Crystal & Space group & Case & Method & Result & measured \\
\hline
Cd$_{2}$SSe & P-4m2, no. 115 & - & revPBE & electron band mass 0.09 m_0 & - \\
Ga$_{2}$AlBN$_{4}$ & Cm, no. 8 & at p = 3 GPa & rVV10 & longest N bond length in the first coordination shell 1.824 Å; ΔV/V -9.539 % & - \\
hafnium zirconium oxide (HfZr$_{3}$O$_{8}$) & Pmm2, no. 25 & biaxially strained by -1% in the (001) plane & MACE-MPA-0+D3(BJ) (machine-learned potential) & cell volume per atom 11.3 Å³/atom & - \\
indium scandium oxide (InScO$_{3}$) & P6$_{3}$/mmc, no. 194 & - & HSEsol & computed E$_{g}$^dir 3.838 eV & - \\
potassium gallium fluoride (KGaF$_{4}$) & I-4m2, no. 119 & - & revPBE & computed VBM–CBM gap 5.03 eV & - \\
MgGeN$_{2}$ & P2$_{1}$/c, no. 14 & - & HSE06 & computed VBM–CBM gap 3.73 eV & MgGeN2 (Pna21): band gap 4.28 eV (film, optical transmittance) \\
SnSi$_{2}$Ge$_{3}$ & Cc, no. 9 & biaxially strained by +1.5% in the (001) plane & PET-MAD-S 1.6 (machine-learned potential) & cell volume per atom 24.1 Å³/atom & - \\
indium gallium yttrium nitride (In$_{2}$Ga$_{3}$YN$_{6}$) & P3m1, no. 156 & - & PET-OMAD-S (machine-learned potential) & elastic constant C$_{11}$ 218.9 GPa; elastic constant C$_{12}$ 107.1 GPa; elastic constant C$_{13}$ 92.06 GPa; elastic constant C$_{33}$ 265.7 GPa; elastic constant C$_{44}$ -7.55 GPa & - \\
iron cobalt nickel boride (FeCoNi$_{2}$B$_{4}$) & Pm, no. 6 & - & PBE & cell parameter a 3.926 Å; b-axis lattice constant 2.999 Å; c lattice constant 5.385 Å; volumetric mass density 7.215 g cm⁻³; mean distance to the closest neighbouring atom 1.953 Å; lattice angle β of the conventional cell 91.07 deg & - \\
intermetallic WAl$_{2}$ & Fm-3m, no. 225 & - & r2SCAN & electronic density of states near the Fermi level (within about 0.2 eV) 1.014 states/eV per atom; average Fermi velocity 4.187 10⁵ m/s & - \\
corundum-type Mg4Ta2O9 & P-3c1 & +3% biaxial strain in the (11-20) plane, other dimensions held & HSE06@PBE & computed E$_{g}$^dir 6.134 eV & - \\
SiGe & P3m1 & -0.5% uniaxial strain along [1-100] & HSE06@PBE & computed E$_{g}$^dir 1.178 eV & - \\